hexagonal RhTa3S6 (space group P6_322, No. 182) was studied in r2SCAN, where its rigidity modulus equals 76.0 GPa, its tensile modulus equals 185 GPa, its negative ratio of transverse to axial strain equals 0.22, its crystal density equals 8.03 g/cm^3, its bulk modulus of elasticity equals 108 GPa and its Ranganathan–Ostoja-Starzewski anisotropy index equals 0.10.
Within r2SCAN, hexagonal CsLi(NH2)2 (space group P6_222, No. 180) is found to have a rigidity modulus of 9.5 GPa, a tensile modulus of 24.6 GPa, a negative ratio of transverse to axial strain of 0.30, a crystal density of 2.98 g/cm^3, a bulk modulus of elasticity of 19.8 GPa and a Ranganathan–Ostoja-Starzewski anisotropy index of 0.49.
Within r2SCAN, Ir3PdGe4 (space group Pm) is found to have a rigidity modulus of 75.1 GPa, a tensile modulus of 197 GPa, a negative ratio of transverse to axial strain of 0.31, a crystal density of 12.9 g/cm^3, a bulk modulus of elasticity of 174 GPa and a Ranganathan–Ostoja-Starzewski anisotropy index of 0.45.
Within r2SCAN, hexagonal CaYRh4Sn2 (space group P-6m2, No. 187) is found to have a rigidity modulus of 40.4 GPa, a tensile modulus of 105 GPa, a negative ratio of transverse to axial strain of 0.30, a crystal density of 8.20 g/cm^3, a bulk modulus of elasticity of 80.4 GPa and a Ranganathan–Ostoja-Starzewski anisotropy index of 0.43.
Within r2SCAN, cubic NbMnCo4 (space group F-43m, No. 216) is found to have a rigidity modulus of 75.7 GPa, a tensile modulus of 200 GPa, a negative ratio of transverse to axial strain of 0.32, a crystal density of 8.57 g/cm^3, a bulk modulus of elasticity of 187 GPa and a Ranganathan–Ostoja-Starzewski anisotropy index of 0.95.
monoclinic SrMnF5 (space group C2/c, No. 15) was studied in r2SCAN+U, where its rigidity modulus equals 21.4 GPa, its tensile modulus equals 57.9 GPa, its negative ratio of transverse to axial strain equals 0.35, its crystal density equals 3.50 g/cm^3, its bulk modulus of elasticity equals 65.8 GPa and its Ranganathan–Ostoja-Starzewski anisotropy index equals 7.0.
tetragonal Ti2NiIr2CuAl2 (space group P-4m2, No. 115) was studied in r2SCAN, where its rigidity modulus equals 76.5 GPa, its tensile modulus equals 204 GPa, its negative ratio of transverse to axial strain equals 0.33, its crystal density equals 9.92 g/cm^3, its bulk modulus of elasticity equals 202 GPa and its Ranganathan–Ostoja-Starzewski anisotropy index equals 1.9.
Within r2SCAN+rVV10, orthorhombic BaLaAuS3 (space group Pnma, No. 62) is found to have a rigidity modulus of 24.1 GPa, a tensile modulus of 63.0 GPa, a negative ratio of transverse to axial strain of 0.30, a crystal density of 6.16 g/cm^3, a bulk modulus of elasticity of 53.0 GPa and a Ranganathan–Ostoja-Starzewski anisotropy index of 1.4.
Within r2SCAN, Mg5In6Al (space group Immm) is found to have a rigidity modulus of 17.7 GPa, a tensile modulus of 47.3 GPa, a negative ratio of transverse to axial strain of 0.34, a crystal density of 5.17 g/cm^3, a bulk modulus of elasticity of 48.0 GPa and a Ranganathan–Ostoja-Starzewski anisotropy index of 0.18.
rhombohedral Hf4CN3 (space group R-3m, No. 166) was studied in r2SCAN, where its rigidity modulus equals 180 GPa, its tensile modulus equals 443 GPa, its negative ratio of transverse to axial strain equals 0.23, its crystal density equals 13.5 g/cm^3, its bulk modulus of elasticity equals 271 GPa and its Ranganathan–Ostoja-Starzewski anisotropy index equals 0.15.
Within r2SCAN, Mg2PtCu3 (space group R-3m) is found to have a rigidity modulus of 56.7 GPa, a tensile modulus of 148 GPa, a negative ratio of transverse to axial strain of 0.30, a crystal density of 8.20 g/cm^3, a bulk modulus of elasticity of 124 GPa and a Ranganathan–Ostoja-Starzewski anisotropy index of 0.42.
Within r2SCAN, orthorhombic DyCoGa (space group Pnma, No. 62) is found to have a rigidity modulus of 47.3 GPa, a tensile modulus of 119 GPa, a negative ratio of transverse to axial strain of 0.26, a crystal density of 9.00 g/cm^3, a bulk modulus of elasticity of 80.7 GPa and a Ranganathan–Ostoja-Starzewski anisotropy index of 0.24.
Within r2SCAN, B1 yttrium monosulfide is found to have a rigidity modulus of 48.3 GPa, a tensile modulus of 125 GPa, a negative ratio of transverse to axial strain of 0.29, a crystal density of 4.76 g/cm^3, a bulk modulus of elasticity of 100 GPa and a Ranganathan–Ostoja-Starzewski anisotropy index of 2.7. As measured, YS (Fm-3m) has a shear modulus of 48.88 GPa (NaCl type, polycrystal), a Young's modulus of 125.5 GPa (single crystal, isotropic average of ultrasonic single-crystal elastic constants), a Poisson's ratio of 0.284 (NaCl type, polycrystal), a density of 4.92 g/cm³ (cubic) and a bulk modulus of 96.95 GPa (single crystal, from ultrasonic single-crystal elastic constants).
cubic TaPtCu4 (space group F-43m, No. 216) was studied in r2SCAN, where its rigidity modulus equals 98.9 GPa, its tensile modulus equals 258 GPa, its negative ratio of transverse to axial strain equals 0.30, its crystal density equals 13.7 g/cm^3, its bulk modulus of elasticity equals 220 GPa and its Ranganathan–Ostoja-Starzewski anisotropy index equals 0.00.
Within r2SCAN, orthorhombic Ta2Ru5Si (space group Pbam, No. 55) is found to have a rigidity modulus of 133 GPa, a tensile modulus of 345 GPa, a negative ratio of transverse to axial strain of 0.30, a crystal density of 13 g/cm^3, a bulk modulus of elasticity of 288 GPa and a Ranganathan–Ostoja-Starzewski anisotropy index of 0.51.
monoclinic MnFe3P4 (space group Pm, No. 6) was studied in r2SCAN, where its rigidity modulus equals 132 GPa, its tensile modulus equals 310 GPa, its negative ratio of transverse to axial strain equals 0.17, its crystal density equals 6.23 g/cm^3, its bulk modulus of elasticity equals 155 GPa and its Ranganathan–Ostoja-Starzewski anisotropy index equals 0.32.
Within r2SCAN, tetragonal Ta2Cu (space group I4/mcm, No. 140) is found to have a rigidity modulus of 99.6 GPa, a tensile modulus of 258 GPa, a negative ratio of transverse to axial strain of 0.30, a crystal density of 14.9 g/cm^3, a bulk modulus of elasticity of 213 GPa and a Ranganathan–Ostoja-Starzewski anisotropy index of 0.08.
orthorhombic tetraindium triselenide (space group Pnnm, No. 58) was studied in r2SCAN+rVV10, where its rigidity modulus equals 18.4 GPa, its tensile modulus equals 46.7 GPa, its negative ratio of transverse to axial strain equals 0.27, its crystal density equals 5.96 g/cm^3, its bulk modulus of elasticity equals 32.8 GPa and its Ranganathan–Ostoja-Starzewski anisotropy index equals 0.86. Experiment gives it a Young's modulus of 47 GPa (ultrasonic pulse-echo) and a Poisson's ratio of 0.25 (powder, ultrasonic sound velocities).
Within r2SCAN, orthorhombic CaYCuTe2S (space group Cmcm, No. 63) is found to have a rigidity modulus of 30.3 GPa, a tensile modulus of 76.2 GPa, a negative ratio of transverse to axial strain of 0.26, a crystal density of 5.26 g/cm^3, a bulk modulus of elasticity of 52.5 GPa and a Ranganathan–Ostoja-Starzewski anisotropy index of 0.16.
monoclinic Sr2AuP (space group P2_1/m, No. 11) was studied in r2SCAN+rVV10, where its rigidity modulus equals 26.0 GPa, its tensile modulus equals 66.0 GPa, its negative ratio of transverse to axial strain equals 0.27, its crystal density equals 6.10 g/cm^3, its bulk modulus of elasticity equals 48.2 GPa and its Ranganathan–Ostoja-Starzewski anisotropy index equals 0.77.
Within r2SCAN, AgTiO(PO4) (space group C2/c) is found to have a rigidity modulus of 36.7 GPa, a tensile modulus of 100 GPa, a negative ratio of transverse to axial strain of 0.36, a crystal density of 4.74 g/cm^3, a bulk modulus of elasticity of 114 GPa and a Ranganathan–Ostoja-Starzewski anisotropy index of 9.5.
cubic Sr3Ir4Si4 (space group I-43m, No. 217) was studied in r2SCAN, where its rigidity modulus equals 61.8 GPa, its tensile modulus equals 160 GPa, its negative ratio of transverse to axial strain equals 0.30, its crystal density equals 8.79 g/cm^3, its bulk modulus of elasticity equals 132 GPa and its Ranganathan–Ostoja-Starzewski anisotropy index equals 0.06.
Within r2SCAN, orthorhombic Ta3NbC4 (space group Cmmm, No. 65) is found to have a rigidity modulus of 228 GPa, a tensile modulus of 557 GPa, a negative ratio of transverse to axial strain of 0.22, a crystal density of 12.7 g/cm^3, a bulk modulus of elasticity of 333 GPa and a Ranganathan–Ostoja-Starzewski anisotropy index of 0.25.
cubic PbZr3O4F6 (space group Fm-3m, No. 225) was studied in r2SCAN, where its rigidity modulus equals 73.2 GPa, its tensile modulus equals 193 GPa, its negative ratio of transverse to axial strain equals 0.32, its crystal density equals 6.67 g/cm^3, its bulk modulus of elasticity equals 175 GPa and its Ranganathan–Ostoja-Starzewski anisotropy index equals 0.06.